Calculated properties

Cs2SnBi2 (Ibam) (temperature: 300) was studied in Boltzmann equation in PET-MAD, on a structure that the potential relaxed and DFT didn't, where its share of the lattice thermal conductivity that is tunnelling between modes at 300 K by the Boltzmann equation in a learned potential equals 8.55 %, its share of the heat-carrying phonons' scattering that is by four-phonon collisions at 300 K by the Boltzmann equation in a learned potential equals 12.3 %, its free path beyond which half of the heat is carried at 300 K by the Boltzmann equation in a learned potential equals 19.5 nm, its lattice thermal conductivity along a at 300 K by the Boltzmann equation in a learned potential equals 0.40 W/(m K), its lattice thermal conductivity along b at 300 K by the Boltzmann equation in a learned potential equals 0.29 W/(m K) and its lattice thermal conductivity along c at 300 K by the Boltzmann equation in a learned potential equals 0.87 W/(m K).
Zr2Zn2B2TeO12 (C2) (temperature: 300) was studied in Boltzmann equation in PET-MAD, on a structure that the potential relaxed and DFT didn't, where its share of the lattice thermal conductivity that is tunnelling between modes at 300 K by the Boltzmann equation in a learned potential equals 10.69 %, its share of the heat-carrying phonons' scattering that is by four-phonon collisions at 300 K by the Boltzmann equation in a learned potential equals 5.9 %, its free path beyond which half of the heat is carried at 300 K by the Boltzmann equation in a learned potential equals 26.6 nm, its lattice thermal conductivity along a at 300 K by the Boltzmann equation in a learned potential equals 4.31 W/(m K), its lattice thermal conductivity along b at 300 K by the Boltzmann equation in a learned potential equals 4.17 W/(m K) and its lattice thermal conductivity along c at 300 K by the Boltzmann equation in a learned potential equals 4.00 W/(m K).
Within Boltzmann equation in PET-MAD, on a structure that the potential relaxed and DFT didn't, SnAlO3 (P-31m) (temperature: 300) is found to have a share of the lattice thermal conductivity that is tunnelling between modes at 300 K by the Boltzmann equation in a learned potential of 2.86 %, a share of the heat-carrying phonons' scattering that is by four-phonon collisions at 300 K by the Boltzmann equation in a learned potential of 3.2 %, a free path beyond which half of the heat is carried at 300 K by the Boltzmann equation in a learned potential of 174.4 nm, a lattice thermal conductivity along a at 300 K by the Boltzmann equation in a learned potential of 19.37 W/(m K), a lattice thermal conductivity along b at 300 K by the Boltzmann equation in a learned potential of 19.37 W/(m K) and a lattice thermal conductivity along c at 300 K by the Boltzmann equation in a learned potential of 13.04 W/(m K).
CsCuMg2Te3 (P42/mmc) (temperature: 300) was studied in Boltzmann equation in PET-MAD, on a structure that the potential relaxed and DFT didn't, where its share of the lattice thermal conductivity that is tunnelling between modes at 300 K by the Boltzmann equation in a learned potential equals 14.29 %, its share of the heat-carrying phonons' scattering that is by four-phonon collisions at 300 K by the Boltzmann equation in a learned potential equals 16.8 %, its free path beyond which half of the heat is carried at 300 K by the Boltzmann equation in a learned potential equals 8.3 nm, its lattice thermal conductivity along a at 300 K by the Boltzmann equation in a learned potential equals 0.81 W/(m K), its lattice thermal conductivity along b at 300 K by the Boltzmann equation in a learned potential equals 0.81 W/(m K) and its lattice thermal conductivity along c at 300 K by the Boltzmann equation in a learned potential equals 0.91 W/(m K).
Within Boltzmann equation in PET-MAD, on a structure that the potential relaxed and DFT didn't, Rh7As5Se11 (R3) (temperature: 300) is found to have a share of the lattice thermal conductivity that is tunnelling between modes at 300 K by the Boltzmann equation in a learned potential of 1.28 %, a share of the heat-carrying phonons' scattering that is by four-phonon collisions at 300 K by the Boltzmann equation in a learned potential of 2.5 %, a free path beyond which half of the heat is carried at 300 K by the Boltzmann equation in a learned potential of 101.2 nm, a lattice thermal conductivity along a at 300 K by the Boltzmann equation in a learned potential of 11.29 W/(m K), a lattice thermal conductivity along b at 300 K by the Boltzmann equation in a learned potential of 11.29 W/(m K) and a lattice thermal conductivity along c at 300 K by the Boltzmann equation in a learned potential of 11.53 W/(m K).
Within Boltzmann equation in PET-MAD, on a structure that the potential relaxed and DFT didn't, Al2S3 (Imm2) (temperature: 300) is found to have a share of the lattice thermal conductivity that is tunnelling between modes at 300 K by the Boltzmann equation in a learned potential of 0.46 %, a share of the heat-carrying phonons' scattering that is by four-phonon collisions at 300 K by the Boltzmann equation in a learned potential of 9.8 %, a free path beyond which half of the heat is carried at 300 K by the Boltzmann equation in a learned potential of 51.6 nm, a lattice thermal conductivity along a at 300 K by the Boltzmann equation in a learned potential of 28.54 W/(m K), a lattice thermal conductivity along b at 300 K by the Boltzmann equation in a learned potential of 14.20 W/(m K) and a lattice thermal conductivity along c at 300 K by the Boltzmann equation in a learned potential of 12.19 W/(m K).
Within Boltzmann equation in PET-MAD, on a structure that the potential relaxed and DFT didn't, Al3GaN4 (P-43m) (temperature: 300, grain: 20) is found to have a share of the lattice thermal conductivity that is tunnelling between modes at 300 K by the Boltzmann equation in a learned potential of 0.80 %, a share of the heat-carrying phonons' scattering that is by four-phonon collisions at 300 K by the Boltzmann equation in a learned potential of 1.7 %, a free path beyond which half of the heat is carried at 300 K by the Boltzmann equation in a learned potential of 218.1 nm, a lattice thermal conductivity along a at 300 K by the Boltzmann equation in a learned potential of 119.24 W/(m K), a lattice thermal conductivity along b at 300 K by the Boltzmann equation in a learned potential of 119.24 W/(m K) and a lattice thermal conductivity along c at 300 K by the Boltzmann equation in a learned potential of 119.24 W/(m K).
ZnGe5As2 (R3m) (temperature: 300) was studied in Boltzmann equation in PET-MAD, on a structure that the potential relaxed and DFT didn't, where its share of the lattice thermal conductivity that is tunnelling between modes at 300 K by the Boltzmann equation in a learned potential equals 0.63 %, its share of the heat-carrying phonons' scattering that is by four-phonon collisions at 300 K by the Boltzmann equation in a learned potential equals 10.0 %, its free path beyond which half of the heat is carried at 300 K by the Boltzmann equation in a learned potential equals 124.6 nm, its lattice thermal conductivity along a at 300 K by the Boltzmann equation in a learned potential equals 20.96 W/(m K), its lattice thermal conductivity along b at 300 K by the Boltzmann equation in a learned potential equals 20.96 W/(m K) and its lattice thermal conductivity along c at 300 K by the Boltzmann equation in a learned potential equals 10.66 W/(m K).
AlLiO2 (R-3m) (temperature: 300) was studied in Boltzmann equation in PET-MAD, on a structure that the potential relaxed and DFT didn't, where its share of the lattice thermal conductivity that is tunnelling between modes at 300 K by the Boltzmann equation in a learned potential equals 1.86 %, its share of the heat-carrying phonons' scattering that is by four-phonon collisions at 300 K by the Boltzmann equation in a learned potential equals 14.2 %, its free path beyond which half of the heat is carried at 300 K by the Boltzmann equation in a learned potential equals 15.1 nm, its lattice thermal conductivity along a at 300 K by the Boltzmann equation in a learned potential equals 29.85 W/(m K), its lattice thermal conductivity along b at 300 K by the Boltzmann equation in a learned potential equals 29.85 W/(m K) and its lattice thermal conductivity along c at 300 K by the Boltzmann equation in a learned potential equals 10.50 W/(m K). Experimentally, AlLiO2 (P41212) has a thermal conductivity of 13.5 W/(m K) (300 K, experimental value quoted from Ortiz et al.).
Within Boltzmann equation in PET-MAD, on a structure that the potential relaxed and DFT didn't, CuHg2InTe4 (I-4) (temperature: 300) is found to have a share of the lattice thermal conductivity that is tunnelling between modes at 300 K by the Boltzmann equation in a learned potential of 4.86 %, a share of the heat-carrying phonons' scattering that is by four-phonon collisions at 300 K by the Boltzmann equation in a learned potential of 27.8 %, a free path beyond which half of the heat is carried at 300 K by the Boltzmann equation in a learned potential of 153.6 nm, a lattice thermal conductivity along a at 300 K by the Boltzmann equation in a learned potential of 1.37 W/(m K), a lattice thermal conductivity along b at 300 K by the Boltzmann equation in a learned potential of 1.37 W/(m K) and a lattice thermal conductivity along c at 300 K by the Boltzmann equation in a learned potential of 1.45 W/(m K).
Ag2LiCs3Si3Te9 (P213) (temperature: 300) was studied in Boltzmann equation in PET-MAD, on a structure that the potential relaxed and DFT didn't, where its share of the lattice thermal conductivity that is tunnelling between modes at 300 K by the Boltzmann equation in a learned potential equals 67.66 %, its share of the heat-carrying phonons' scattering that is by four-phonon collisions at 300 K by the Boltzmann equation in a learned potential equals 13.6 %, its free path beyond which half of the heat is carried at 300 K by the Boltzmann equation in a learned potential equals 9.0 nm, its lattice thermal conductivity along a at 300 K by the Boltzmann equation in a learned potential equals 0.16 W/(m K), its lattice thermal conductivity along b at 300 K by the Boltzmann equation in a learned potential equals 0.16 W/(m K) and its lattice thermal conductivity along c at 300 K by the Boltzmann equation in a learned potential equals 0.16 W/(m K).
In7As5S3 (Cm) (temperature: 300, grain: 50) was studied in Boltzmann equation in PET-MAD, on a structure that the potential relaxed and DFT didn't, where its share of the lattice thermal conductivity that is tunnelling between modes at 300 K by the Boltzmann equation in a learned potential equals 1.43 %, its share of the heat-carrying phonons' scattering that is by four-phonon collisions at 300 K by the Boltzmann equation in a learned potential equals 14.0 %, its free path beyond which half of the heat is carried at 300 K by the Boltzmann equation in a learned potential equals 177.0 nm, its lattice thermal conductivity along a at 300 K by the Boltzmann equation in a learned potential equals 7.28 W/(m K), its lattice thermal conductivity along b at 300 K by the Boltzmann equation in a learned potential equals 7.41 W/(m K) and its lattice thermal conductivity along c at 300 K by the Boltzmann equation in a learned potential equals 5.80 W/(m K).
Within Boltzmann equation in PET-MAD, on a structure that the potential relaxed and DFT didn't, CdS2 (Pnnm) (temperature: 300) is found to have a share of the lattice thermal conductivity that is tunnelling between modes at 300 K by the Boltzmann equation in a learned potential of 4.19 %, a share of the heat-carrying phonons' scattering that is by four-phonon collisions at 300 K by the Boltzmann equation in a learned potential of 10.1 %, a free path beyond which half of the heat is carried at 300 K by the Boltzmann equation in a learned potential of 32.3 nm, a lattice thermal conductivity along a at 300 K by the Boltzmann equation in a learned potential of 3.10 W/(m K), a lattice thermal conductivity along b at 300 K by the Boltzmann equation in a learned potential of 2.73 W/(m K) and a lattice thermal conductivity along c at 300 K by the Boltzmann equation in a learned potential of 3.61 W/(m K).
Within Boltzmann equation in PET-MAD, on a structure that the potential relaxed and DFT didn't, Sn5Cu2Pt4Hf4ScCaSb (P3m1) (temperature: 300) is found to have a share of the lattice thermal conductivity that is tunnelling between modes at 300 K by the Boltzmann equation in a learned potential of 3.80 %, a share of the heat-carrying phonons' scattering that is by four-phonon collisions at 300 K by the Boltzmann equation in a learned potential of 6.7 %, a free path beyond which half of the heat is carried at 300 K by the Boltzmann equation in a learned potential of 28.0 nm, a lattice thermal conductivity along a at 300 K by the Boltzmann equation in a learned potential of 5.50 W/(m K), a lattice thermal conductivity along b at 300 K by the Boltzmann equation in a learned potential of 5.50 W/(m K) and a lattice thermal conductivity along c at 300 K by the Boltzmann equation in a learned potential of 2.07 W/(m K).
Within Boltzmann equation in PET-OMat, on a structure that the potential relaxed and DFT didn't, NdRbTe2 (P63/mmc) (temperature: 300) is found to have a share of the lattice thermal conductivity that is tunnelling between modes at 300 K by the Boltzmann equation in a learned potential of 4.52 %, a share of the heat-carrying phonons' scattering that is by four-phonon collisions at 300 K by the Boltzmann equation in a learned potential of 13.9 %, a free path beyond which half of the heat is carried at 300 K by the Boltzmann equation in a learned potential of 12.9 nm, a lattice thermal conductivity along a at 300 K by the Boltzmann equation in a learned potential of 1.92 W/(m K), a lattice thermal conductivity along b at 300 K by the Boltzmann equation in a learned potential of 1.92 W/(m K) and a lattice thermal conductivity along c at 300 K by the Boltzmann equation in a learned potential of 0.87 W/(m K).
Ga2ZnIr2RuGe2 (Pnn2) (temperature: 300) was studied in Boltzmann equation in PET-MAD, on a structure that the potential relaxed and DFT didn't, where its share of the lattice thermal conductivity that is tunnelling between modes at 300 K by the Boltzmann equation in a learned potential equals 46.56 %, its share of the heat-carrying phonons' scattering that is by four-phonon collisions at 300 K by the Boltzmann equation in a learned potential equals 14.5 %, its free path beyond which half of the heat is carried at 300 K by the Boltzmann equation in a learned potential equals 5.1 nm, its lattice thermal conductivity along a at 300 K by the Boltzmann equation in a learned potential equals 0.82 W/(m K), its lattice thermal conductivity along b at 300 K by the Boltzmann equation in a learned potential equals 0.96 W/(m K) and its lattice thermal conductivity along c at 300 K by the Boltzmann equation in a learned potential equals 0.92 W/(m K).
GaAl3As4 (P-43m) (temperature: 300) was studied in Boltzmann equation in PET-MAD, on a structure that the potential relaxed and DFT didn't, where its share of the lattice thermal conductivity that is tunnelling between modes at 300 K by the Boltzmann equation in a learned potential equals 1.00 %, its share of the heat-carrying phonons' scattering that is by four-phonon collisions at 300 K by the Boltzmann equation in a learned potential equals 13.0 %, its free path beyond which half of the heat is carried at 300 K by the Boltzmann equation in a learned potential equals 284.2 nm, its lattice thermal conductivity along a at 300 K by the Boltzmann equation in a learned potential equals 44.16 W/(m K), its lattice thermal conductivity along b at 300 K by the Boltzmann equation in a learned potential equals 44.16 W/(m K) and its lattice thermal conductivity along c at 300 K by the Boltzmann equation in a learned potential equals 44.16 W/(m K).
Pd4NiO5 (Ama2) (temperature: 300) was studied in Boltzmann equation in PET-OMat, on a structure that the potential relaxed and DFT didn't, where its share of the lattice thermal conductivity that is tunnelling between modes at 300 K by the Boltzmann equation in a learned potential equals 1.29 %, its share of the heat-carrying phonons' scattering that is by four-phonon collisions at 300 K by the Boltzmann equation in a learned potential equals 10.9 %, its free path beyond which half of the heat is carried at 300 K by the Boltzmann equation in a learned potential equals 138.4 nm, its lattice thermal conductivity along a at 300 K by the Boltzmann equation in a learned potential equals 47.64 W/(m K), its lattice thermal conductivity along b at 300 K by the Boltzmann equation in a learned potential equals 35.83 W/(m K) and its lattice thermal conductivity along c at 300 K by the Boltzmann equation in a learned potential equals 44.57 W/(m K).
PtCa2O4 (Pbam) (temperature: 300) was studied in Boltzmann equation in PET-MAD, on a structure that the potential relaxed and DFT didn't, where its share of the lattice thermal conductivity that is tunnelling between modes at 300 K by the Boltzmann equation in a learned potential equals 1.81 %, its share of the heat-carrying phonons' scattering that is by four-phonon collisions at 300 K by the Boltzmann equation in a learned potential equals 7.0 %, its free path beyond which half of the heat is carried at 300 K by the Boltzmann equation in a learned potential equals 43.0 nm, its lattice thermal conductivity along a at 300 K by the Boltzmann equation in a learned potential equals 7.77 W/(m K), its lattice thermal conductivity along b at 300 K by the Boltzmann equation in a learned potential equals 11.04 W/(m K) and its lattice thermal conductivity along c at 300 K by the Boltzmann equation in a learned potential equals 29.16 W/(m K).
Within Boltzmann equation in PET-MAD, on a structure that the potential relaxed and DFT didn't, Pt3PdS4 (P42/m) (temperature: 300) is found to have a share of the lattice thermal conductivity that is tunnelling between modes at 300 K by the Boltzmann equation in a learned potential of 0.61 %, a share of the heat-carrying phonons' scattering that is by four-phonon collisions at 300 K by the Boltzmann equation in a learned potential of 11.3 %, a free path beyond which half of the heat is carried at 300 K by the Boltzmann equation in a learned potential of 141.5 nm, a lattice thermal conductivity along a at 300 K by the Boltzmann equation in a learned potential of 23.18 W/(m K), a lattice thermal conductivity along b at 300 K by the Boltzmann equation in a learned potential of 23.18 W/(m K) and a lattice thermal conductivity along c at 300 K by the Boltzmann equation in a learned potential of 21.83 W/(m K).
Within Boltzmann equation in PET-MAD, on a structure that the potential relaxed and DFT didn't, GaCuTe2 (P-4m2) (temperature: 300) is found to have a share of the lattice thermal conductivity that is tunnelling between modes at 300 K by the Boltzmann equation in a learned potential of 0.30 %, a share of the heat-carrying phonons' scattering that is by four-phonon collisions at 300 K by the Boltzmann equation in a learned potential of 17.2 %, a free path beyond which half of the heat is carried at 300 K by the Boltzmann equation in a learned potential of 177.1 nm, a lattice thermal conductivity along a at 300 K by the Boltzmann equation in a learned potential of 15.44 W/(m K), a lattice thermal conductivity along b at 300 K by the Boltzmann equation in a learned potential of 15.44 W/(m K) and a lattice thermal conductivity along c at 300 K by the Boltzmann equation in a learned potential of 13.63 W/(m K). When GaCuTe2 (I-42d) is measured, the thermal conductivity is 8 W/(m K) (polycrystal, 295 K, laser flash with Dulong-Petit heat capacity) and the thermal conductivity is 7.4 W/(m K) (300 K).
Within Boltzmann equation in PET-MAD, on a structure that the potential relaxed and DFT didn't, Li2SiS3 (Imm2) (temperature: 300) is found to have a share of the lattice thermal conductivity that is tunnelling between modes at 300 K by the Boltzmann equation in a learned potential of 0.93 %, a share of the heat-carrying phonons' scattering that is by four-phonon collisions at 300 K by the Boltzmann equation in a learned potential of 13.1 %, a free path beyond which half of the heat is carried at 300 K by the Boltzmann equation in a learned potential of 72.9 nm, a lattice thermal conductivity along a at 300 K by the Boltzmann equation in a learned potential of 23.39 W/(m K), a lattice thermal conductivity along b at 300 K by the Boltzmann equation in a learned potential of 8.68 W/(m K) and a lattice thermal conductivity along c at 300 K by the Boltzmann equation in a learned potential of 9.70 W/(m K).
Within Boltzmann equation in PET-MAD, on a structure that the potential relaxed and DFT didn't, SnMgAg2Se4 (I-4) (temperature: 300) is found to have a share of the lattice thermal conductivity that is tunnelling between modes at 300 K by the Boltzmann equation in a learned potential of 20.51 %, a share of the heat-carrying phonons' scattering that is by four-phonon collisions at 300 K by the Boltzmann equation in a learned potential of 30.7 %, a free path beyond which half of the heat is carried at 300 K by the Boltzmann equation in a learned potential of 11.5 nm, a lattice thermal conductivity along a at 300 K by the Boltzmann equation in a learned potential of 0.60 W/(m K), a lattice thermal conductivity along b at 300 K by the Boltzmann equation in a learned potential of 0.60 W/(m K) and a lattice thermal conductivity along c at 300 K by the Boltzmann equation in a learned potential of 0.49 W/(m K).
Within Boltzmann equation in PET-MAD, on a structure that the potential relaxed and DFT didn't, ZnMgNBr (Pbca) (temperature: 300) is found to have a share of the lattice thermal conductivity that is tunnelling between modes at 300 K by the Boltzmann equation in a learned potential of 22.75 %, a share of the heat-carrying phonons' scattering that is by four-phonon collisions at 300 K by the Boltzmann equation in a learned potential of 9.6 %, a free path beyond which half of the heat is carried at 300 K by the Boltzmann equation in a learned potential of 15.9 nm, a lattice thermal conductivity along a at 300 K by the Boltzmann equation in a learned potential of 1.89 W/(m K), a lattice thermal conductivity along b at 300 K by the Boltzmann equation in a learned potential of 1.83 W/(m K) and a lattice thermal conductivity along c at 300 K by the Boltzmann equation in a learned potential of 1.67 W/(m K).